Simulation summary

Within r²SCAN+rVV10, AuTh4Se3 (I4/mmm) is found to have a compression modulus of 105 GPa.
Within r²SCAN+rVV10, the (010) MgNb2O6 surface (Pbcn, No. 60) is found to have an ionization energy of 7.79 eV.
Within HSE06 hybrid DFT, Ba2BeN2 (C2/m, No. 12) is found to have a calculated smallest direct band-gap energy E_g,dir of 1.74 eV and a calculated band gap with SOC of 1.75 eV.
Within r2SCAN meta-GGA, the (012) surface of Y4PbS2 (Cmcm) is found to have an electron work function of 3.57 eV.
Experimentally, As2Te2Se (amorphous) has an optical gap of 0.83 eV (298 K, photon energy where absorption coefficient is about 8 cm-1, optical transmission). Within HSE06 hybrid DFT, As2Te2Se (R-3m) is found to have a calculated smallest direct band-gap energy E_g,dir of 0.94 eV and a calculated band gap with SOC of 0.65 eV.
Within r²SCAN+rVV10, Hf3Te (I-4) is found to have a γ (most stable face and termination) of 1.04 J/m2 and a work function of the most stable termination of the lowest-energy surface of 3.98 eV.
In32P31S (P-43m, No. 215) was studied in r²SCAN+rVV10, where its compression modulus equals 67 GPa.
Within r2SCAN meta-GGA, the (0001) SrAcIn surface (P6_3/mmc, No. 194) is found to have an electron work function of 2.37 eV.
ZrV3O9 (Cc, No. 9) was studied in HSE06 hybrid DFT, where its average volume per atom equals 17.1 Å3/atom.
Within r²SCAN+U, double perovskite NaNdMnWO6 is found to have a compression modulus of 129 GPa.
Ag2HgSiTe3Se (Cm, No. 8) was studied in HSE06 with spin-orbit coupling, where its HSE06 spin-splitting energy ΔE at the CBM equals 13 meV, its HSE06 k-linear spin-splitting coefficient at the CBM equals 0.85 eV Å, its Rashba character of the spin texture around the conduction band minimum in HSE06 equals 93 %, its uniaxial spin fraction at the CB edge (HSE06) equals 75 %, its overall proportion of CBM spin polarization along one axis from HSE06 equals 75 % and its ΔE_valley (VBM, HSE06) equals 0.000 meV.
Experimentally, MgMoO4 (C2/m) has a volume of 13.23 Å³/atom (293 K, diffraction). Within HSE06 hybrid DFT, β-MgMoO4 (C2/m) is found to have an average volume per atom of 13.4 Å3/atom.
Hg7Cd24AuTe32 (P-42m, No. 111) was studied in r²SCAN+rVV10, where its enthalpy of formation equals -0.41 eV per atom.
Gd2PdAl6Si4 (R-3m, No. 166) was studied in r²SCAN, from the Fermi surface, where its mean plasma frequency equals 3.76 eV.
Within derived from HSE06, and from the study of self-trapping (r²SCAN, with the carrier's self-interaction removed), with any spin-orbit correction, InVO4 (Cmcm, No. 63) is found to have a calculated E_g (incl. any SOC shift) − small electron polaron level depth of 3.30 eV.
Within the study of doping limits (r²SCAN, against HSE06's band edges), Cu2In2Te3S (C2) is found to have an n-type doping limit below the CBM of 0.09 eV, a Fermi-level limit for hole doping, measured upward from the top of the valence band of -0.24 eV and a doping limit (lesser of n-type and p-type) of -0.24 eV.
When PbSnF4 (P4/nmm) is measured, the density is 6.57 g/cm³ (tetragonal, X-ray density). tetragonal PbSnF4 was studied in r²SCAN+rVV10, where its crystal density equals 7.12 g cm⁻³, its energy above the convex hull of competing phases equals -6 meV per atom and its energy of cohesion equals 4.21 eV per atom.
Within r²SCAN+rVV10, FeCo8 (I4/mmm, No. 139) is found to have an average volume per atom of 11.0 Å3/atom.
Cr2SnTeO8 (Cmmm, No. 65) was studied in r²SCAN+U, where its calculated smallest direct band-gap energy E_g,dir equals 1.48 eV and its calculated band gap with SOC equals 1.44 eV.
Within DD-r²SCANH with spin-orbit coupling, MgSiSbP (I2_12_12_1, No. 24) is found to have a calculated energy gap of 1.37 eV.
Measurements on Y2SiO5 (C2/c) find a density of 4.44 g/cm³ (monoclinic C2/c, single crystal). Within r2SCAN meta-GGA, X2-Y2SiO5 is found to have a crystal density of 4.43 g cm⁻³, an energy above the convex hull of competing phases of -36 meV per atom and an energy of cohesion of 7.04 eV per atom.
W2As3 (C2/m, No. 12) was studied in r²SCAN, for its lowest face, where its E_surf equals 0.70 J/m2 and its Φ equals 5.22 eV.
Within r2SCAN meta-GGA, YPt2Al2 (P4/nmm, No. 129) is found to have an enthalpy of formation of -1.21 eV per atom.
Within the study of adsorption in HSE06+D4 (starting from r²SCAN's structures), the (100) surface of GdMnO3 (Pnma) is found to have a ΔE_ads(H2O) at the HSE06-D4 level of -1.09 eV, a ΔE_ads(NH3) at the HSE06-D4 level of -1.15 eV and a HSE06+D4 adsorption energy difference (H2O minus NH3) of 0.06 eV.
Ag2HgGeSe3S (Pmn21) was studied in r²SCAN+rVV10, where its enthalpy of formation equals -0.24 eV per atom.
Within r2SCAN meta-GGA, Ca3Al2Ge2 (Immm, No. 71) is found to have a crystal density of 3.05 g cm⁻³, an energy above the convex hull of competing phases of -12 meV per atom, an energy of cohesion of 3.64 eV per atom and a Fermi-level density of states of 0.25 per eV per atom.
The (100) surface of Zn2Sn2SbAs3 (C2) was studied in r²SCAN+rVV10, where its surface energy equals 0.78 J/m2.
Within r²SCAN+rVV10, Sc2OsZn (P4/mmm, No. 123) is found to have a degree of elongation of the equilibrium particle shape of 1, a flatness of the Wulff polyhedron of 1.307, a fractional area of the dominant set of symmetry-equivalent faces on the Wulff polyhedron of 21 %, a Wulff-shape surface energy Σγ_hkl A_hkl/ΣA_hkl of 1.95 J/m2, an energy of formation of a 5 nm nanocrystal of -0.221 eV per atom and a sphericity of the equilibrium crystal shape of 0.96.
Au2Zn (I4/mmm, No. 139) was studied in r2SCAN meta-GGA, where its compression modulus equals 140 GPa.
TmAl (Cmcm) was studied in r²SCAN+rVV10, where its average volume per atom equals 23.0 Å3/atom.
YMoO3 (Pnma, No. 62) (start: r²SCAN) was studied in G0W0@r²SCAN, where its G0W0 quasiparticle band gap (r2SCAN starting point) equals 2.37 eV, its smallest same-spin direct gap from G0W0 on top of r²SCAN equals 2.37 eV, its spin splitting of the conduction band edge (r2SCAN+G0W0) equals 0.00 eV and its valence band edge spin splitting (G0W0 on r2SCAN) equals 0.00 eV.
CdSnO3 (Pnma, No. 62) (gap: HSE06, wavelength: 589, thickness: 500) was studied in r2SCAN meta-GGA, where its calculated Kane energy at the minimum direct band gap equals 0.00 eV.